First-principles data

With DFT-r2SCAN, we obtain for AgGa3As2Se2 (space group C2, monoclinic) (temperature: 300) a lattice contribution to the c-axis thermal conductivity at 300 K from Boltzmann transport theory at the r2SCAN level of 4.85 W/mK. Calculations on In2Ga4O9 (space group C2/m, monoclinic) with DFT-HSE06 yield a computed minimum direct band gap of 3.61 eV. With DFT-r2SCAN, we obtain for VMo3 (space group Fm-3m, cubic) a total magnetic moment per atom of 0.00 μ_B/atom. Calculations on Rb2ThMo3O12 (space group C2/c, monoclinic) with r2SCANh yield a static ε_r of 9.2. With r2SCAN+U, we obtain for MnPtTeO6 (space group P-31c, trigonal) a computed band gap E_g of 2.43 eV. Calculations on MgMnFe (space group Amm2, orthorhombic) (double counting: fixed, bands: r2scan, kelvin: 600, wavelength: 5000) with r2SCAN+DMFT at 600 K with a fixed double counting yield a band gap in the paramagnetic state (DMFT optics) of 0.0 eV, a reflectance at a wavelength of 5000 nm from dynamical mean-field theory of 83 %, an α(5000 nm) from DMFT of 27.0 per μm, a DMFT optical spectral weight below 0.5 eV relative to band theory of 65 %, a DMFT solar absorptance of a flat surface of 36.2 % and a light transmittance τ_v (metal film, thickness 10 nm, DMFT) of 23 %. With an optimally tuned hybrid (PBE-based), we obtain for Ag2BeSiS4 (space group I-4) an optimally tuned short-range exact-exchange fraction of 29.7 % and a spread of the WF selected for tuning of 2.06 Å². With r2SCAN, with independent particles, we obtain for quadruple perovskite TmCu3Fe4O12 a thin-film extinction coefficient (k) at λ = 193 nm of 0.66 and a n_film(193 nm) of 1.62. Calculations on TiSBr (space group Pmmn) with rev-vdW-DF2 yield an E_f of -1.42 eV atom⁻¹. With isotropic Eliashberg theory in r2SCAN, we obtain for Y3As2Te (space group P-3m1, trigonal) a T_c (isotropic Migdal–Eliashberg) of 0.0 K. With DFT-HSE06, we obtain for Mg2CdZnS4 (space group Pmn21) a computed minimum direct band gap of 3.59 eV. With DFT-r2SCAN, we obtain for YNi2B2C (space group I4/mmm) a current spin polarization (I_maj − I_min)/(I_maj + I_min) of 0.00 %, a smallest principal value of the plasma frequency tensor of 4.35 eV, a ħω_p (largest principal component) of 4.91 eV, a ρ_0λ of 10.0 10⁻¹⁶ Ω m², a ρλ figure of merit along the optimum axis of 9.3 10⁻¹⁶ Ω m² and a resistivity–mean free path product along the least favorable axis of 11.5 10⁻¹⁶ Ω m². With r2SCAN, for the best-conducting or the mean polarisation, we obtain for La2ZnBi4 (space group P-4m2, tetragonal) (remark: above a zero of ε1 at 1.43 eV that is too damped to count) a lowest plasmon excitation energy (polarization-averaged or polarized along the best-conducting direction) of 12.98 eV. With DFT-HSE06, we obtain for Tm(SeO3)Cl (space group Pnma) (remark: 4f levels left out) a computed minimum direct band gap of 6.01 eV and a computed band gap including spin-orbit coupling of 5.92 eV. With DFT-r2SCAN, we obtain for Li2Cu5Zn5 (space group C2/m, monoclinic) a total magnetic moment per atom of 0.00 μ_B/atom. With full matrix elements in PBEsol, on HSE06's bands, we obtain for GaGeO3 (space group P-31m) a μ_e from full e–ph matrix elements of 240 cm²/Vs. With DFT-r2SCAN, we obtain for La2Hg3 (space group I4/mmm, tetragonal) a modulus of rigidity (G) of 17 GPa and a Young's modulus of 46 GPa. With DFT-HSE06, we obtain for CdSnGeAsP (space group P1, triclinic) an average volume per atom of 24.1 A^3/atom. With DFT-HSE06, we obtain for GdNiO2 (space group C2/m) (remark: with a line 82% as strong at 678 cm⁻¹) a HSE06 Raman shift of the most intense line of 366 cm^-1. Calculations on LiCuIn2Se4 (space group I-4, tetragonal) with phonons at Γ and the response to a field (r2SCAN) yield an AMSET input static dielectric constant ε_0 of 10.4 and an effective polar optical phonon energy of 26 meV. Calculations on Ca3GaN3 (space group P6_3/m, hexagonal) with ensemble Monte Carlo (on r2SCAN's valleys corrected by HSE06) yield an average electron velocity over the first 50 nm at 300 kV/cm of 2.23 10⁷ cm/s and an electron v_d (300 kV/cm) of 1.42 10⁷ cm/s. With DFT-r2SCAN, we obtain for Ni3N (space group P6322) a theoretical density of 8.22 g/cm^3, a formation energy with respect to competing phases of 31 meV atom⁻¹, an E_coh per atom of 4.66 eV atom⁻¹ and a total DOS at the Fermi energy of 0.53 per eV per atom. As measured, Ni3N (hexagonal, P6322) has a density of 7.66 g/cm³. With DFT-r2SCAN, we obtain for a (0 1 1) slab of NiMnFeS4 (space group Imma, orthorhombic) a work function Φ of 6.04 eV. Calculations on B1 CaO with Boltzmann equation in r2SCAN yield a max-to-min anisotropy ratio of the phonon thermal conductivity at 300 K from r²SCAN BTE calculations of 1.00, a κ_lat along the lowest-conductivity axis (T = 300 K, BTE, r²SCAN) of 28.28 W/mK, a mean fractional phonon linewidth ⟨Γ/ω⟩ at T = 300 K from r²SCAN of 1.5 % and a κ_l,avg (300 K, phonon BTE, r2SCAN) of 28.28 W/mK. Experiment gives it a thermal conductivity of 30 W/(m K) (300 K). Calculations on ScV2O6 (space group Cm, monoclinic) with r2SCAN+U yield an average volume per atom of 10.8 A^3/atom. Calculations on Zn2Al2S5 (space group C2, monoclinic) (temperature: 300, grain: 20) with DFT-r2SCAN yield a lattice contribution to the c-axis thermal conductivity at 300 K from Boltzmann transport theory at the r2SCAN level of 9.55 W/mK. Calculations on eta2-CuAl with r2SCAN, from the optical spectrum yield a Drude plasma frequency of 6.81 eV. Calculations on the (100) surface of LiHf3N4 (space group I4/mmm) with DFT-r2SCAN yield a work function Φ of 2.69 eV. With DFT-r2SCAN, we obtain for YHf2B6 (space group P6/mmm, hexagonal) a spectral bandwidth of optical hyperbolicity of 0.00 eV, a CIELAB chroma of 3, a L* value of 72, a CIELAB red–green component of -1, a b* value of -3.1 and a smallest principal plasma frequency ħω_p of 5.12 eV. Calculations on Zn2GeO4 (space group R-3) with the Bethe-Salpeter equation (on r2SCAN's bands, from G0W0's gap) yield a computed E_opt (lowest bright exciton, QP gap from G0W0) of 4.57 eV. With r2SCAN+rVV10, with independent particles, we obtain for LiFeP (space group P4/nmm, tetragonal) a thin-film extinction coefficient (k) at λ = 365 nm of 1.79 and a n_film(365 nm) of 2.06. Calculations on a (0 0 1) slab of tetragonal Mo5Si3 (space group I4/mcm, tetragonal) with DFT-r2SCAN yield a surface energy of 2.42 J/m².